GW (G0W0@PBEsol) run on In2GaP2As [Imm2] finished: computed E_g^dir = 1.162 eV
DFT (PBE) run on NbWV2O8 [P2/m, No. 10], +1.5% axial strain in the [100] direction finished: net spin moment = 0.3 Bohr magnetons per atom
SevenNet-0 (machine-learned potential) run on PNbO4 [Cmcm, No. 63] finished: Hill-averaged shear modulus G_H = 59.67 GPa, VRH Young's modulus = 150.2 GPa
BLYP run on ZrTi2VSi4 [Pmm2, No. 25] (remark: doubtful: it includes the strain energy of another functional's geometry) finished: heat of formation = -0.2 eV/atom
PET-OMat-S (machine-learned potential) run on TaNbP2 [P-6] finished: heat of formation = -0.4 eV/atom
DFT (PBEsol) run on Sc2Sb4Te9, atomically thin sheet finished: electron affinity = 4.2 eV
DFT (PBEsol) run on RuIrCo [P3m1, No. 156], (0001)-plane biaxial strain: -2.25%, cell clamped out of plane finished: D(E) averaged from about 0.4 eV below to about 0.4 eV above E_F = 1.152 states/eV per atom, highest spin moment of any atom = 1.153 μB, strain energy = 36.07 meV per atom, mean in-plane stress (negative in compression) = -21.25 GPa
r2SCAN meta-GGA run on WMo [Cmmm, No. 65] finished: lattice parameter along the a axis = 3.162 Å, unit-cell parameter b = 4.467 Å, c-axis lattice parameter = 13.41 Å, mass density = 14.72 g/cm3, average nearest-neighbor distance = 2.733 Å
DFT (PBEsol) run on AgAuI2 [P3m1, No. 156] (remark: without LO-TO splitting) finished: highest-frequency Γ mode without LO–TO splitting = 126 cm-1
DFT (PBE) run on Ba2ZrVS6 [P-3m1, No. 164], -1.5% isotropic strain within the (11-20) plane finished: lattice parameter along the a axis = 6.806 Å, c-axis lattice parameter = 5.824 Å, mass density = 4.278 g/cm3, average nearest-neighbor distance = 2.600 Å, shortest bond length from S to its first coordination sphere = 2.393 Å, largest S–ligand distance in the first coordination shell = 2.537 Å
MS2 run on LiNbO3 [P4/mbm, No. 127] (remark: doubtful: it includes the strain energy of another functional's geometry) finished: total energy with respect to the R3c structure = 123.2 meV per atom
PBE+U run on Sr5V3Mn2O15 [P-3m1, No. 164] finished: lattice parameter along the a axis = 5.612 Å, c-axis lattice parameter = 11.58 Å
PET-OMAD-S (machine-learned potential) run on TaMo2 [I4/mmm, No. 139] finished: cell volume per atom = 16 Å3/atom
DFT (PBE) run on GaAlP2 [Pmn21, No. 31] finished: heat of formation = -0.5 eV/atom
SevenNet-0 (machine-learned potential) run on ScSn2BiO6 [Imm2, No. 44] finished: heat of formation = -1.6 eV/atom
DFT (PBEsol) run on Cu2Al3 [P-3m1, No. 164], -1.6% isotropic strain within the (0001) plane finished: cell volume per atom = 14 Å3/atom
DFT (PBEsol) run on Sn4S5Se3 [Cm, No. 8], -1.5% isotropic strain within the (001) plane finished: cell volume per atom = 24 Å3/atom
HSE06@PBE run on SnSi3 [P-4m2, No. 115], +2.25% [110] uniaxial strain, lateral dimensions fixed finished: computed E_g^dir = 0.950 eV
PET-OMAD-S (machine-learned potential) run on Pt5Pd3Si8 [Pm, No. 6] finished: heat of formation = -0.7 eV/atom
rev-vdW-DF2 run on MoReS2Te2 [P-6m2, No. 187] (remark: without LO-TO splitting) finished: highest-frequency Γ mode without LO–TO splitting = 421 cm-1
DFT (PBEsol) run on Sc3GaN4 [R-3m, No. 166] (remark: without LO-TO splitting) finished: highest-frequency Γ mode without LO–TO splitting = 661 cm-1
HSE06@PBE run on coesite (SiO2), -4.5% isotropic strain within the (001) plane finished: computed E_g^dir = 8.128 eV; vs experiment: unstrained SiO2 (P42/mnm): optical gap 8.75 eV (single crystal, 290 K, optical absorption threshold)
DFT (PBEsol) run on hexagonal GeO2 (remark: doubtful) finished: hole eff. mass (directional harmonic avg.) = 4.242 m0
PET-OMat-S (machine-learned potential) run on Ge2N2O [Cmc21], -2% biaxial strain in the (010) plane finished: strain energy = 7.494 meV per atom, mean in-plane stress (negative in compression) = -4.254 GPa